Calculated properties

Compound & Symmetry & Theory & Calculated band gap E$_{g}$ [eV] & measured \\
\hline
Tl$_{2}$VBr$_{4}$F$_{2}$ & No. 139 & r2SCAN+rVV10 & 0.89 & - \\
Pb2MgTeO6 & C2/m & DD-r2SCANH with spin-orbit coupling & 4.36 & - \\
BaSbO3 & C2/m & DD-r2SCANH with spin-orbit coupling & 2.85 & BaSbO3 (breathing-distorted cubic perovskite, Fm-3m): smallest direct gap = 2.54 eV (powder, 300 K, diffuse reflectance spectroscopy) \\
RbK2Cu3P2 & R-3m & DFT (r2SCAN) & 1.46 & - \\
Sr$_{2}$CaF$_{6}$ & No. 151 & DFT (r2SCAN) & 7.67 & - \\
beta-K$_{2}$Hg$_{3}$Ge$_{2}$S$_{8}$ & - & r2SCAN+rVV10 & 1.72 & band gap = 2.7 eV (monoclinic) \\
BiAuS$_{2}$ & No. 166 & hybrid DFT (HSE06) & 0.35 & - \\
LuZrNS2 & P21/c & hybrid DFT (HSE06) & 2.60 & - \\